Simulation summary

formula	symmetry	case	theory	result	experiment
BaSn(PO4)2	#148	-	DFT (r2SCAN)	cell volume per atom 13.1 A^3/atom	BaSn(PO4)2 (C2/m): volume 14.13 Å³/atom (293 K, diffraction)
lutetium rhodium carbide (LuRhC2)	#38	-	r²SCAN, at 300 K with vibrations	equilibrium volume at room temperature (r2SCAN + phonons) 12.83 A^3/atom	-
Os2Pt	R-3m	-	time-dependent r²SCAN	main EELS peak energy (TDDFT) 32.5 eV	-
cesium osmium oxide (CsOs3O9)	#191	-	DFT (r2SCAN)	rms Fermi velocity 5.86 10⁵ m/s	-
Nb2BAs	#194	-	DFT (r2SCAN)	enthalpy of formation -0.80 eV/atom	-
tantalum monohydride (TaH)	#129	-	DFT (PBEsol)	total magnetic moment per atom 0.00 μB per atom	-
La4UReRu intermetallic	#9	-	DFT (r2SCAN)	cell volume per atom 28.8 A^3/atom	-
lead magnesium indium oxide (Pb4MgIn2O8)	#2	-	r²SCAN, of the electrons alone, at long wavelengths	refr. index 2.360; Δn 0.122	-
cesium tellurite (Cs2TeO3)	#150	-	DFT (r2SCAN)	density 4.58 g/cm^3; energy above the convex hull of competing phases -121 meV atom⁻¹; atomization energy per atom 3.64 eV/atom	-
arsenopyrite-type RuSbTe	-	-	DFT (r2SCAN)	electron band mass 2.47 m₀	-
strontium calcium gallium silicide (SrCaGa2Si2)	#187	-	DFT (r2SCAN)	cell volume per atom 22.7 A^3/atom	-
lead magnesium tungstate (Pb2MgWO6)	#31	-	hybrid DFT (HSE06)	theoretical band-gap energy 3.48 eV	-
LiMg2Ir intermetallic	#225	-	DFT (r2SCAN)	total magnetic moment per atom 0.00 μB per atom	-
Heusler LiPd2Ga	-	-	PBEsol, at 300 K with vibrations	mean atomic volume at room temperature from the PBEsol functional with lattice vibrations 13.48 A^3/atom	-
defect chalcopyrite CdGa2Te4	I-4	-	HSE06 with spin-orbit coupling	bandgap calculated using HSE06 with SOC 1.73 eV; HSE06 valence-band split-off gap Δ_so 0.943 eV; spin splitting at the top of the valence band with the HSE06 hybrid functional 0.000 meV; Rashba spin-orbit coupling parameter at the top of the valence band in HSE06 0.11 eV Å; conduction-band-edge spin splitting calculated with HSE06 3 meV; CBM Rashba splitting coefficient calculated with HSE06 0.17 eV Å	-
cesium tin oxide (Cs2Sn2O3)	#139	gap: G0W0, wavelength: 589, thickness: 500	r²SCAN+rVV10 with independent particles and G0W0's gap	polarization anisotropy of the absorption onset 0.18 eV; linear absorption coefficient at a wavelength of 589 nm 0.00 per μm; photovoltaic efficiency limit for an absorber thickness of 500 nm 2.0 %; high-frequency dielectric constant ε_∞ in the independent-particle approximation 3.88; Abbe number V_d 14.1	-